DFT results

Compound	Symmetry	Case	measured	Method	Remark	Result
CdCu2S4Si	Pmn2_1, No. 31	selenium substitutional on sulfur (site 1 of 3), substituted fraction x = 1/16	undoped CdCu2S4Si (orthorhombic, Pmn21): band gap = 2.45 eV	PBEsol	-	calculated width of the largest electronic gap close to E_F 1.009 eV; calculated gap between the highest occupied and lowest unoccupied levels 1.009 eV
Al3As2Ga3P4	Pm, No. 6	neutral gallium-site vacancy (next to 4 P), 24 atoms/cell	-	HSE06	doubtful: a missing or small moment may come from starting with too little spin, or none	calculated width of the largest electronic gap close to E_F 1.621 eV; calculated gap between the highest occupied and lowest unoccupied levels 0.000 eV
delafossite silver indium oxide	-	-	band gap = 1.92 eV (α, delafossite)	sX-LDA	-	calculated width of the largest electronic gap close to E_F 1.570 eV; calculated gap between the highest occupied and lowest unoccupied levels 1.570 eV
α-MoO3	Pnma	As substituting for Mo, 12.5% As	undoped MoO3 (Pnma): band gap = 2.9 eV	r2SCAN	-	calculated width of the largest electronic gap close to E_F 1.093 eV; calculated gap between the highest occupied and lowest unoccupied levels 1.093 eV
O6Ta2V	C2/m, No. 12	neutral oxygen-site vacancy (next to 1 Ta), 36 atoms/cell	-	GW (G0W0 from r2SCAN)	-	calculated width of the largest electronic gap close to E_F 1.625 eV; calculated gap between the highest occupied and lowest unoccupied levels 1.625 eV
AgAuF6	P312, No. 149	-	-	HSE06	-	calculated width of the largest electronic gap close to E_F 2.541 eV; calculated gap between the highest occupied and lowest unoccupied levels 2.541 eV
SiC (carborundum)	P3m1, No. 156	-	SiC (6H): band gap = 3.03 eV (indirect; same value listed for 0 K and room temperature)	MN15	-	calculated width of the largest electronic gap close to E_F 4.181 eV; calculated gap between the highest occupied and lowest unoccupied levels 4.181 eV
Mg3N2 (trimagnesium dinitride)	Ia-3, No. 206	-	band gap = 2.8 eV	M08-SO	-	calculated width of the largest electronic gap close to E_F 5.376 eV; calculated gap between the highest occupied and lowest unoccupied levels 5.376 eV
ClErH2O2	P2_1/m, No. 11	-	-	HSE06	-	calculated width of the largest electronic gap close to E_F 5.683 eV; calculated gap between the highest occupied and lowest unoccupied levels 5.683 eV; largest on-site spin moment 2.959 μB
Cu4Mg2S2SbSi2Te5	P1, No. 1	far configuration	-	HSE06	-	calculated width of the largest electronic gap close to E_F 1.399 eV; calculated gap between the highest occupied and lowest unoccupied levels 0.000 eV
BiCuSe2	Pnma, No. 62	tellurium substitutional on selenium (4-fold site), substituted fraction x = 1/16	-	HISS+SOC	-	calculated width of the largest electronic gap close to E_F 0.849 eV; calculated gap between the highest occupied and lowest unoccupied levels 0.849 eV
LiB6C	Amm2	-	-	HSE06	-	calculated width of the largest electronic gap close to E_F 2.101 eV; calculated gap between the highest occupied and lowest unoccupied levels 2.101 eV
In7P6As	Cm	Sb substituting for P (site 6 of 6), 8.33% Sb	-	PBEsol+D3(BJ)	-	calculated width of the largest electronic gap close to E_F 0.365 eV; calculated gap between the highest occupied and lowest unoccupied levels 0.365 eV
HgZn6S5Se2	R3m	-	-	HSE06	-	calculated width of the largest electronic gap close to E_F 1.209 eV; calculated gap between the highest occupied and lowest unoccupied levels 1.209 eV
2H-copper(I) aluminate	-	phosphorus substitutional on aluminum, substituted fraction x = 1/8	-	PBEsol	-	calculated width of the largest electronic gap close to E_F 0.866 eV; calculated gap between the highest occupied and lowest unoccupied levels 0.866 eV
Ga5AlN3P3	Cm	neutral H interstitial, 36-atom cell	-	HSE06	-	calculated width of the largest electronic gap close to E_F 0.866 eV; calculated gap between the highest occupied and lowest unoccupied levels 0.000 eV
MgTe3Zn2	Cmc2_1, No. 36	neutral magnesium on the zinc site (site 1 of 2), 24 atoms/cell	-	r2SCAN+D3(BJ)-ATM	-	calculated width of the largest electronic gap close to E_F 2.214 eV; calculated gap between the highest occupied and lowest unoccupied levels 2.214 eV
ordered Rb0.8K0.2F	I4/m, No. 87	cesium substitutional on rubidium, substituted fraction x = 1/12	-	HSE06	-	calculated width of the largest electronic gap close to E_F 7.591 eV; calculated gap between the highest occupied and lowest unoccupied levels 7.591 eV
ordered In0.5Ga0.5N	P-4m2, No. 115	-	In0.5Ga0.5N (alloy, wurtzite, P63mc): band gap = 1.75 eV (film, 295 K, optical absorption)	r2SCAN+rVV10	-	calculated width of the largest electronic gap close to E_F 0.609 eV; calculated gap between the highest occupied and lowest unoccupied levels 0.609 eV
Mo2S3Se3W	P3m1, No. 156	bismuth substitutional on selenium (site 2 of 3), substituted fraction x = 1/12	-	r2SCAN+D3(BJ)-ATM	doubtful: the moment doesn't fit the electron count, so bands are partly filled on this k-mesh	calculated width of the largest electronic gap close to E_F 0.534 eV; calculated gap between the highest occupied and lowest unoccupied levels 0.000 eV
Au2Cs3I	P4/mmm, No. 123	neutral iodine-site vacancy, 24 atoms/cell	-	r2SCAN	-	calculated width of the largest electronic gap close to E_F 1.944 eV; calculated gap between the highest occupied and lowest unoccupied levels 0.000 eV
ordered Mg1.5Zn0.5SnO3	Pm, No. 6	-	-	rev-vdW-DF2	-	calculated width of the largest electronic gap close to E_F 2.030 eV; calculated gap between the highest occupied and lowest unoccupied levels 2.030 eV
ordered In0.5Al0.5N	Pm, No. 6	-	In0.5Al0.5N (alloy, wurtzite, P63mc): optical gap = 2.56 eV (film, sputtered on sapphire, degenerate n-type 10^20-10^21 cm-3, Burstein-Moss shifted)	DD-PBE0	-	calculated width of the largest electronic gap close to E_F 2.240 eV; calculated gap between the highest occupied and lowest unoccupied levels 2.240 eV
A-type yttrium(III) oxide	P-3m1, No. 164	silver substitutional on yttrium, substituted fraction x = 1/12	undoped Y2O3 (cubic, Ia-3): band gap = 5.6 eV	HSE06	-	calculated width of the largest electronic gap close to E_F 3.890 eV; calculated gap between the highest occupied and lowest unoccupied levels 1.663 eV; total spin magnetic moment of the cell 2 μB; largest on-site spin moment 0.601 μB